DFT results

compound  space group  case  lab value  functional  E_f [eV atom⁻¹]
V2O5  I213  -  V2O5 (Pmmn): formation enthalpy -1551 kJ/mol (powder, 298 K, standard enthalpy quoted from the CRC Handbook)  PBE  -2.31
BiSnCu₇  P4/nmm  -  -  r²SCAN  0.09
CsOsTeO6  P2/c  -  -  r2SCAN+rVV10  -1.40
Cs5FeO4  Cmc21  -  -  r2SCAN+rVV10  -1.47
CeAgCs₂I₆  Fm3̄m  -  -  r2SCAN+U  -1.48
Ca₃Na₂Sb₄  P2₁  -  -  r2SCAN+rVV10  -0.91
BiZnK  P6₃/mmc  -  -  r²SCAN  -0.39
TiHf₂O₆  P2₁/c  non-spin-polarized  -  HSE06  -3.46
FePd2Se2  Ibam  -  -  PBEsol  -0.32
LaCs₂Cl₆  Fm3̄m  -  -  r2SCAN+U  -2.11
CuMn₂KSb₂  I4₁md  -  -  r²SCAN  -0.29
MnGeO₄  Pnc2  -  -  r²SCAN  -1.88
AlCo₄Fe₂Si  P4/mmm  -  -  PBE  -0.37
strontium oxide  P6₃/mmc  -  SrO (Fm-3m): formation enthalpy -589.1 kJ/mol (298 K)  PBE0  -2.74
NiAs-type nickel bismuthide  P6₃/mmc  -  formation enthalpy -7.8 kJ/mol  PBEsol  -0.05
NiLuSi₂  Cmcm  -  -  r²SCAN  -0.81
BaMnIrO6  Ima2  -  -  r2SCAN+U  -1.72
Ni₄Ti₄Si₇  I4/mmm  -  -  r²SCAN  -0.72
CuBaF₂  Fm3̄m  -  -  PBE  -1.96
CuSrOCl₂  C2/c  -  -  r²SCAN  -1.77
thorium diselenide  Pnma  -  -  PBE  -1.74
FeO2  C2  -  -  r2SCAN+U  -1.11
Au₃Cs₃P₂  R3̄m  -  -  r2SCAN+rVV10  -0.60
CoFe₃ScLu  P2₁3  -  -  r²SCAN  -0.20
KSbS2  C2/c  -  -  HSEsol  -0.80
chalcopyrite silver aluminum selenide  I4̄2d  -  -  HSEsol  -0.75
GaZn₃Mg₂  P6₃/mmc  -  -  r²SCAN  -0.14
SnIrGd  P6̄2m  -  -  r²SCAN  -0.87
Al₃Ni₃CoSi  R3  -  -  r²SCAN  -0.58
MnLi₂TeO₆  R3̄  -  -  r²SCAN  -1.81
lutetium disilicide  I4₁/amd  -  -  PBE  -0.48
CrCoB  Ima2  -  -  PBE  -0.28